First-principles data

Crystal	Space group	System	Theory	Remark	Calculated band gap [eV]	lab value
trigonal InGeP	P3m1, no. 156	biaxially strained by +1.5% in the (0001) plane	B1WC	-	0.62	-
hexagonal Cs4RbKP2	P-62m, no. 189	-	r²SCAN	-	0.36	-
monoclinic MnAlB	C2/m, no. 12	biaxially strained by +3.6% in the (001) plane	HSE	-	0.65	-
monoclinic Mg2HfZrN4	P2/m, no. 10	biaxially strained by -1% in the (001) plane	GLLB-SC	-	2.57	-
orthorhombic Zr3Ti3C2N4	Pmm2, no. 25	under uniaxial strain of +2.4% in the [010] direction	OFR2	-	0.00	-
C28H14Cl2N4	P-1	+2.25% biaxial strain in the (001) plane, other dimensions held	HSE06+D3(BJ)	doubtful: the k-mesh, or the interpolation on it, may be too coarse	0.23	-
cubic cuprous chloride (CuCl)	F-43m, no. 216	same cell size and shape as CuBr	PBE0	-	2.15	unstrained CuCl (F-43m): band gap = 3.39 eV (2 K)
trigonal Au4In3Sn3	P3m1, no. 156	-	GGA-PBEsol	-	0.00	-